Computed values

At the DFT-LDA level, YGa3N4 [Pm-3m] (on the lattice of YSc3N4) shows a shear modulus (Hill average) of 82.69 GPa, a Young's modulus (Hill average) of 205.3 GPa, an elastic constant C11 of 188.8 GPa, an elastic constant C12 of 104.3 GPa and an elastic constant C44 of 129.3 GPa.
At the SevenNet-0 (machine-learned potential) level, CoAgAl [P3m1] shows a shear modulus (Hill average) of 25.19 GPa, a Young's modulus (Hill average) of 71.00 GPa, an elastic constant C11 of 185.6 GPa, an elastic constant C12 of 121.6 GPa, an elastic constant C13 of 83.79 GPa and an elastic constant C33 of 225.1 GPa.
At the PET-OMat-S (machine-learned potential) level, NbMoCo6 [P-6m2] shows a shear modulus (Hill average) of 113.8 GPa, a Young's modulus (Hill average) of 291.7 GPa, an elastic constant C11 of 388.5 GPa, an elastic constant C12 of 169.8 GPa, an elastic constant C13 of 119.1 GPa and an elastic constant C33 of 416.5 GPa.
At the Stillinger-Weber (force field) level, Cd2HgS2Se [Imm2] shows a shear modulus (Hill average) of 32.13 GPa and a Young's modulus (Hill average) of 81.62 GPa.
In the lab, WN (phase not stated) shows a Young's modulus of 390 GPa (single crystal). At the CHGNet 0.3.0 (machine-learned potential) level, delta-tungsten mononitride shows a shear modulus (Hill average) of 72.20 GPa, a Young's modulus (Hill average) of 202.3 GPa, an elastic constant C11 of 408.6 GPa, an elastic constant C12 of 265.1 GPa, an elastic constant C13 of 310.2 GPa and an elastic constant C33 of 521.3 GPa.
Experimentally, PbS (Fm-3m) has a shear modulus of 34.3 GPa (isotropic-solid value), a Young's modulus of 71.5 GPa (galena), a C11 of 127 GPa (galena, single crystal, 298 K), a C12 of 28.9 GPa (galena, 298 K), a C44 of 24.8 GPa (cubic) and a Poisson's ratio of 0.27 (295 K, Voigt-Reuss-Hill average of measured elastic constants). According to r2SCAN+rVV10, galena (lead sulfide) has a shear modulus (Hill average) of 33.05 GPa, a Young's modulus (Hill average) of 83.90 GPa, an elastic constant C11 of 148.1 GPa, an elastic constant C12 of 16.84 GPa, an elastic constant C44 of 20.07 GPa and a Poisson's ratio (Hill average) of 0.269.
According to GFN1-xTB (tight binding), HfSi5N8 [I-4] (remark: doubtful: the cell is unstable against strain in DFT) has a shear modulus (Hill average) of 66.24 GPa, a Young's modulus (Hill average) of 177.9 GPa, an elastic constant C11 of 252.6 GPa, an elastic constant C12 of 170.4 GPa, an elastic constant C13 of 152.8 GPa and an elastic constant C33 of 246.6 GPa.
At the MACE-MPA-0 (machine-learned potential) level, BaPbGe2O6 [P4/mmm] shows a shear modulus (Hill average) of 89.34 GPa, a Young's modulus (Hill average) of 226.3 GPa, an elastic constant C11 of 317.1 GPa, an elastic constant C12 of 44.82 GPa, an elastic constant C13 of 125.3 GPa and an elastic constant C33 of 228.6 GPa.
At the PET-OMat-S (machine-learned potential) level, TaZr3N4 [R-3m] shows a shear modulus (Hill average) of 120.9 GPa, a Young's modulus (Hill average) of 313.8 GPa, an elastic constant C11 of 409.4 GPa, an elastic constant C12 of 166.7 GPa, an elastic constant C13 of 199.9 GPa and an elastic constant C33 of 372.4 GPa.
At the PET-MAD-S 1.6 (machine-learned potential) level, MoTi2NbN4 [P2/m] shows a shear modulus (Hill average) of 134.6 GPa, a Young's modulus (Hill average) of 348.1 GPa, a Poisson's ratio (Hill average) of 0.293, a longitudinal speed of sound in a polycrystal of 8.031 km/s, a transverse speed of sound in a polycrystal of 4.344 km/s and an elastic Debye temperature of 671.9 K.
According to PET-OMAD-S (machine-learned potential), TiTaAl2 [P4/mmm] has a shear modulus (Hill average) of 72.11 GPa and a Young's modulus (Hill average) of 182.2 GPa.
According to PET-OMAD-S (machine-learned potential), Au2CuInSn [P3m1] has a shear modulus (Hill average) of 14.17 GPa, a Young's modulus (Hill average) of 40.41 GPa, an elastic constant C11 of 118.6 GPa, an elastic constant C12 of 93.23 GPa, an elastic constant C13 of 63.92 GPa and an elastic constant C33 of 136.6 GPa.